When AuNiCo6In4 [P3m1] is calculated with DFT (PBEsol), the volume is 14.2 Å³ per atom. When wolframite-type nickel(II) molybdate (under an applied pressure of 5 GPa) is calculated with HSE06 hybrid DFT, the calculated energy band gap is 2.98 eV. Experiment gives NiMoO4 (P2/c) at ambient pressure a band gap of 1.7 eV (polycrystal, 295 K, optical reflectance edge).